DFT results

HoPSe$_{4}$ (P$\bar{1}$) by r2SCAN+rVV10 (remark: 4f levels left out) -> calculated band-gap energy 1.43 eV
HgIn$_{4}$Ge$_{4}$Si$_{5}$As$_{6}$ (Cc) by DD-r2SCANH with spin-orbit coupling -> calculated band-gap energy 0.83 eV
CuMg$_{12}$BS$_{14}$ (P1) by r2SCANh -> calculated band-gap energy 3.02 eV
ZnGaIO$_{6}$ (P321) by r2SCAN+rVV10 -> calculated band-gap energy 2.28 eV
Rb2LiAlAs2 (Ibam) by HSE -> calculated band-gap energy 2.13 eV
thallium niobate (Amm2) by HSE -> calculated band-gap energy 2.09 eV
Cs$_{4}$Rb$_{2}$MgV$_{2}$PoO$_{8}$ (P$\bar{3}$m1) by r²SCAN -> calculated band-gap energy 2.16 eV
β-sodium gallate by DD-RSH-CAM with spin-orbit coupling -> calculated band-gap energy 6.96 eV
BaCd$_{2}$As$_{2}$ (I4/mmm) by HSE -> calculated band-gap energy 0.43 eV [experiment: BaCd2As2 (CaAl2Si2-type trigonal, P-3m1): band gap 0.4 eV (ceramic, four-probe electrical resistivity versus temperature)]
ZnBeSi$_{2}$N$_{4}$ (I$\bar{4}$) by r2SCANh -> calculated band-gap energy 4.78 eV
NaSr3BiSe2 (C2) by r²SCAN -> calculated band-gap energy 1.44 eV
Y$_{7}$Al$_{16}$NbN$_{24}$ (Pm) by r2SCANh -> calculated band-gap energy 1.33 eV
radium chloride (Pnma) by r2SCAN+rVV10 -> calculated band-gap energy 5.71 eV
Sc3Al5O12 (Ia-3d) by DD-RSH-CAM -> calculated band-gap energy 7.70 eV
CaYScTiO6 (Pc) by r²SCAN -> calculated band-gap energy 3.63 eV
SrMoN2 (P63/mmc) by HSE -> calculated band-gap energy 0.18 eV